First-principles data

Q: What does MACE-MPA-0 (machine-learned potential) give for Lu2AlNbO7 (space group Cm) (+1.6% biaxial strain in the (001) plane)?
A: The strain energy Es is 4.529 meV atom⁻¹ and the mean in-plane normal stress in the tension-positive convention is 3.098 GPa.

Task: estimate the AM05 result for rutile MoO2 (space group P42/mnm).
Answer: magnetization M 0.62 Bohr magnetons per atom

Task: estimate the r2SCAN+rVV10 result for Pt3Cu3Al2 (space group Pmmm).
Answer: density of states within about 0.2 eV of the Fermi energy 0.228 states/eV per atom

Q: What does MACE-MPA-0 (machine-learned potential) give for orthorhombic GaInAg2Sr12 (space group Cmmm)?
A: The softest optical mode frequency at q = 0 (negative if unstable) is 20.61 1/cm.

Q: What does PBEsol+DMFT give for B2 cobalt monosilicide (uniaxial strain ε = -1.6% along [001])?
A: The maximum PM-phase persistent d-shell moment is 0.256 μB, the max. instantaneous d moment is 1.313 μB and the quasiparticle mass enhancement is 1.457.

Q: What does HSE06 give for cubic CsPCl6 (space group F-43m)?
A: The Poisson's ratio from the Hill-averaged bulk and shear moduli is 0.350, the longitudinal wave velocity of the polycrystalline aggregate is 1.737 km s⁻¹, the polycrystalline shear wave velocity is 0.834 km s⁻¹ and the Debye temperature derived from elastic moduli is 84.89 K.

As measured, unstrained MnB (Cmcm) has a saturation moment per atom of 0.77 μB (10 K, vibrating-sample magnetometry).
Task: estimate the HISS result for MnB (space group Cmcm) (+1.6% biaxial strain in the (010) plane, other dimensions held).
Answer: magnetization M 1.40 Bohr magnetons per atom

Q: What does rVV10 give for monoclinic CH3F (space group P2_1/c) (pressure: 2 GPa)?
A: The mean nearest-neighbor separation is 1.160 angstrom, the shortest F nearest-neighbour distance is 1.433 angstrom and the maximum distance from F to its first-shell neighbors is 1.433 angstrom.

Task: estimate the HSE06 result for trigonal cobalt thiogallate (space group P-3m1).
Answer: magnetization M 0.14 Bohr magnetons per atom

Q: What does EV93 give for trigonal GeSb4S7 (space group P-3m1) (ε_biax = +1.5% in the (0001) plane)?
A: The average electron effective mass is 0.28 m0.

Q: What does rev-vdW-DF2 give for orthorhombic tin(II) telluride (space group Pnma) (under +3.6% shear between [010] and [001])?
A: The density of states within about 0.2 eV of the Fermi energy is 0.027 states/eV per atom, the strain energy Es is 5.034 meV atom⁻¹ and the τ_shear is 1.395 GPa.

Q: What does PBEsol give for tetragonal CdHg2Te3 (space group I4/mmm)?
A: The density of states within about 0.2 eV of the Fermi energy is 0.501 states/eV per atom.

When Li3TaO4 (C2/c) at ambient pressure is measured, the volume is 9.43 Å³/atom (293 K, diffraction).
Q: What does MACE-MPA-0 (machine-learned potential) give for beta-lithium orthotantalate (pressure: 2.5 GPa)?
A: The volume is 9.5 Å^3/atom.

Task: estimate the HSEsol result for tetragonal NbScSr2O6 (space group P4/mbm) (remark: doubtful: it includes the strain energy of another functional's geometry).
Answer: relative energy vs. I4/m ordering 64.87 meV atom⁻¹

Task: estimate the HSE06 result for hexagonal VTaNa2S4 (space group P-62m).
Answer: volume 16.8 Å^3/atom

Q: What does HSE06 give for trigonal ReTiSTe3 (space group P3m1)?
A: The calculated bandgap energy is 0.00 eV.

Task: estimate the PET-MAD-S 1.6 (machine-learned potential) result for monoclinic SnCsH (space group P2_1/m).
Answer: formation energy -0.30 eV/atom

Task: estimate the CHGNet 0.3.0 (machine-learned potential) result for tetragonal Hf3SrBa2O9 (space group P4/mmm) (pressure: 4.5 GPa).
Answer: volume 14.3 Å^3/atom

Task: estimate the r2SCAN+rVV10 result for hexagonal PbAs (space group P6_3/mmc).
Answer: formation energy 0.04 eV/atom

Q: What does PET-OMat-S (machine-learned potential) give for orthorhombic FeK2Se2 (space group Ibam)?
A: The softest optical mode frequency at q = 0 (negative if unstable) is 53.61 1/cm.

Task: estimate the r2SCAN result for tetragonal aluminium monoxide (space group P4_12_12) (lattice parameters set to GaO values).
Answer: hole effective mass (harmonic mean over directions) 1.995 m0, Hill-averaged shear modulus GH 45.38 GPa, Hill Young's modulus EH 115.2 GPa, elastic stiffness coefficient c11 110.4 GPa and elastic stiffness coefficient c12 67.69 GPa

Q: What does r2SCAN give for YbHOSe (space group P21/m)?
A: The volume is 15.8 Å^3/atom.

Q: What does PBEsol give for tetragonal Co2SmP2 (space group I4/mmm) (uniaxial strain ε = +0.8% along [001])?
A: The mean transverse strain ε_trans is -0.202 %.

Task: estimate the r2SCAN+rVV10 result for Co3AuAl4 (space group P3m1).
Answer: bulk modulus 134 GPa